{"compound": "LaMg₃As₃", "space_group": "R3m", "method": "r²SCAN+rVV10", "density [g/cm^3]": 4.11, "energy above the convex hull of competing phases [meV/atom]": 25, "cohesive energy (E_coh) [eV atom⁻¹]": 3.75}
{"compound": "Cs₂LiAlSb₂", "space_group": "Ibam", "method": "GGA-PBE", "ΔE_f [eV atom⁻¹]": -0.52}
{"compound": "Re3Te2S2Cl", "space_group": "P-1", "method": "r²SCAN+rVV10", "total magnetic moment per atom [μB per atom]": 0.00}
{"compound": "Ga₄BiSb₃", "space_group": "I4̄2m", "method": "GGA-PBE", "computed band gap [eV]": 0.00}
{"compound": "NaCuVF₆", "space_group": "Pc", "method": "HSE", "Heyd–Scuseria–Ernzerhof (HSE06) energy gap E_g [eV]": 2.14}
{"compound": "MgPdF₆", "space_group": "R3̄", "experiment": "density 4.21 g/cm³ (LiSbF6 type, X-ray)", "method": "GGA-PBE", "density [g/cm^3]": 3.89, "energy above the convex hull of competing phases [meV/atom]": -63, "cohesive energy (E_coh) [eV atom⁻¹]": 3.64}
{"compound": "CdPtF₄", "space_group": "I4/mcm", "method": "r²SCAN", "total magnetic moment per atom [μB per atom]": 0.00}
{"compound": "TiVI₆", "space_group": "Fdd2", "method": "r²SCAN+rVV10", "computed lowest direct bandgap [eV]": 0.23}
{"compound": "Na2PtHgBi2", "space_group": "I-42d", "method": "r²SCAN", "bulk modulus [GPa]": 43}
{"compound": "AgCrOF2", "space_group": "I4/mcm", "method": "r²SCAN+rVV10", "mean atomic volume [Å^3/atom]": 11.4}
{"compound": "Fe₆CN", "space_group": "P312", "method": "r²SCAN", "largest local moment [μB]": 2.35, "magnetization [T]": 2.05, "abs(P(E_F)) [%]": 27, "energy gain of the FM state over the most stable alternative spin configuration [meV per magnetic atom]": 14}
{"compound": "VCr₄GaGe₂", "space_group": "I4/mcm", "method": "r²SCAN", "total magnetic moment per atom [μB per atom]": 0.00}
{"compound": "ScWO₄", "space_group": "P2₁", "method": "a test of r²SCAN+U's magnetic order (no splitting calculated)", "mean altermagnetic spin-splitting energy calculated with the HSE06 hybrid functional [eV]": 0.000}
{"compound": "ZnMo₃Se₄", "space_group": "P1", "method": "HSE", "computed band gap [eV]": 1.38}
{"compound": "CsFeCu3As2", "space_group": "P21/m", "method": "r²SCAN+rVV10", "remark": "the magnetic order is undecided", "largest local moment [μB]": 2.96, "magnetization [T]": 0.00, "abs(P(E_F)) [%]": 0.0, "energy gain of the FM state over the most stable alternative spin configuration [meV per magnetic atom]": -1}
{"compound": "HgB₂C₈N₈", "space_group": "P3̄m1", "method": "r²SCAN+rVV10", "density [g/cm^3]": 2.31, "energy above the convex hull of competing phases [meV/atom]": 680, "cohesive energy (E_coh) [eV atom⁻¹]": 5.60}
{"compound": "GdPtSn", "space_group": "F4̄3m", "system": "compare: structure", "method": "GGA-PBEsol", "volume calculated with the PBEsol functional [Å^3/atom]": 24.01, "formation energy calculated with the PBEsol functional [eV atom⁻¹]": -0.988, "largest magnetic moment on any atom in GGA-PBEsol [μB]": 7.02}
{"compound": "NaH₄BO₄ (sodium tetrahydroxoborate)", "space_group": "I4₁/a", "experiment": "NaH4BO4 (P-1): formation enthalpy -378 kcal/mol, or -1.64 eV/atom (298 K)", "method": "r²SCAN+rVV10", "ΔE_f [eV atom⁻¹]": -1.59}
{"compound": "Sb2Te2S", "space_group": "Pm", "method": "r²SCAN+rVV10", "density [g/cm^3]": 5.58, "cohesive energy (E_coh) [eV atom⁻¹]": 2.90}
{"compound": "LiOsIF₅", "space_group": "P1̄", "method": "r²SCAN", "mean atomic volume [Å^3/atom]": 18.4}
{"compound": "Nb₄SiTe₄", "space_group": "Pbam", "method": "r²SCAN+rVV10", "ΔE_f [eV atom⁻¹]": -0.71}
{"compound": "FeAl (iron monoaluminide)", "space_group": "P4/mmm", "experiment": "FeAl (Pm-3m): volume 12.32 Å³/atom (diffraction)", "method": "r²SCAN", "mean atomic volume [Å^3/atom]": 12.6}
{"compound": "Li3AgGe", "space_group": "R-3m", "method": "r²SCAN+rVV10", "ΔE_f [eV atom⁻¹]": -0.28}
{"compound": "CsAcTe₂", "space_group": "R3̄m", "method": "GGA-PBE", "computed band gap [eV]": 1.89}